DFT results

According to r²SCAN, MoHf2C3 in P6_3/mmc, hexagonal has a volume of 11.6 Å3/atom.

According to r2SCAN+rVV10, BiCs in P2_12_12_1, orthorhombic has a volume of 49.3 Å3/atom.

According to r²SCAN, TlCu3S2 in C2/m has a volume of 18.0 Å3/atom.

According to r2SCAN+rVV10, SnMg2Se4 in Pnma, orthorhombic has a volume of 25.0 Å3/atom.

At the r2SCAN+U level, CuAg2O4 in P2_1, monoclinic shows a volume of 12.1 Å3/atom.

According to r²SCAN, ReMo5LaSe2S6 in P1, triclinic has a volume of 19.4 Å3/atom.

According to r²SCAN, GaKO2 in Pna2_1, orthorhombic has a volume of 15.3 Å3/atom. As measured, GaKO2 (Pbca) has a volume of 15.07 Å³/atom (diffraction).

According to r²SCAN, RhSm2Ca5 in P-6m2, hexagonal (nonmagnetic calculation) has a volume of 37.6 Å3/atom.

According to r²SCAN, Cu3Ni2VO6 in C2/m has a volume of 10.7 Å3/atom.

At the r²SCAN level, Hf4BiS3 in P-6m2, hexagonal shows a volume of 18.8 Å3/atom.

According to r2SCAN+rVV10, Zn2Ir in Cmcm, orthorhombic has a volume of 13.5 Å3/atom.

According to r²SCAN, RuTeSe in Pmn2_1, orthorhombic has a volume of 20.7 Å3/atom.

According to r²SCAN, Ce2Dy6Lu4Pt3Al2Sn7O42 in P-3m1 has a volume of 12.2 Å3/atom.

At the r²SCAN level, BiCd2Y5 in I4/mcm, tetragonal shows a volume of 28.6 Å3/atom.

According to r2SCAN+rVV10, Au3AgK3 in Cmcm, orthorhombic has a volume of 28.4 Å3/atom.

According to r2SCAN+rVV10, CuCa2OI6 in C2/m, monoclinic (nonmagnetic calculation) has a volume of 33.4 Å3/atom.

At the GGA-PBEsol level, Mg3B5C in P-6m2, hexagonal shows a volume of 9.1 Å3/atom.

At the r²SCAN level, chalcopyrite MgSiN2 shows a volume of 10.5 Å3/atom.

At the r²SCAN level, V2Hg3O6 in C2/m, monoclinic shows a volume of 18.2 Å3/atom.

According to r²SCAN, BaLa2O2F4 in I4/mmm has a volume of 17.2 Å3/atom.

According to r2SCAN+U, Cu2O3 in Fdd2, orthorhombic has a volume of 9.9 Å3/atom.

According to HSE06, LaYNb2O2N4 in Pmc21 has a volume of 12.8 Å3/atom.

At the r2SCAN+rVV10 level, TaK3SeS3 in R3c, rhombohedral shows a volume of 29.4 Å3/atom.

According to revTPSS, BeCu in Pm-3m, cubic has a volume of 9.4 Å3/atom. As measured, it has a volume of 9.82 Å³/atom (diffraction).

According to r²SCAN, AlZn6Cu6 in Fmm2, orthorhombic has a volume of 12.7 Å3/atom.

At the r2SCAN+rVV10 level, Hf4Ga3N4Cl4 in P-1, triclinic shows a volume of 18.1 Å3/atom.

According to r²SCAN, Heusler Ni2ZrGa in Fm-3m has a volume of 13.9 Å3/atom. Measurements on it find a volume of 14.21 Å³/atom (diffraction).

At the HSE06 level, CdRb2GeTe4 in I-42m, tetragonal shows a volume of 36.8 Å3/atom.

According to HSE06+D3, ordered W0.5Mo0.5SeS in P-6m2, hexagonal has a volume of 17.8 Å3/atom.

At the r2SCAN+rVV10 level, Au3TaTe4 in P-43m shows a volume of 30.0 Å3/atom.

At the rev-vdW-DF2 level, K4Sr3BiC4O12SF3 in Pmm2, orthorhombic shows a volume of 16.8 Å3/atom.

At the r2SCAN+U level, Ca2VO6 in P2_1/c, monoclinic shows a volume of 13.8 Å3/atom.